Calculated properties

At the r2SCAN level, Al1 Ga6 In1 P8 [Pm] (remark: doubtful: it includes the strain energy of another functional's geometry) shows a formation energy per atom of -0.51 eV atom⁻¹. According to PBEsol, the (110) face of In1 P1 (t_film = 10.4 Å) has an ionisation energy of 5.18 eV. In experiments on it, the ionisation energy is 5.85 eV ((110) face, photoemission). At the SevenNet-0 (machine-learned potential) level, a neutral Ta antisite on the Nb site in K2 Nb1 O6 Ta1 [Fm-3m] (40-atom supercell, elemental reference states) shows an E_f of -1.17 eV. According to MACE-MPA-0 (machine-learned potential), Pd1 Pt1 Si2 [Pmc21] (remark: without LO-TO splitting) has a highest phonon wavenumber at q = 0 (without LO–TO splitting) of 348 cm^-1. At the r2SCAN+rVV10 level, an atomically thin sheet of tungstenite (WS2) [P63/mmc] (2-layer stack) shows an ionisation energy of 5.53 eV. In experiments on WS2 (R3m), the ionisation energy is 5.74 eV (film, 1 layer). At the LDA level, a neutral Ca-on-Sr antisite (site 2 of 2) in Sr3Ca2O5 [C2/m] (30-atom cell) shows a calculated widest gap in the density of states around EF of 3.187 eV and a calculated ε(lowest unoccupied) − ε(highest occupied) of 3.187 eV. At the PBE level, Al1 Cu2 Ga1 Se4 [I-4] shows an a of 5.658 angstrom and a lattice parameter c of 11.18 angstrom. According to rev-vdW-DF2, In1 N4 Y3 [Pm-3m] has a mixing enthalpy with respect to Fm-3m YN and Fm-3m InN of 20.53 meV atom⁻¹.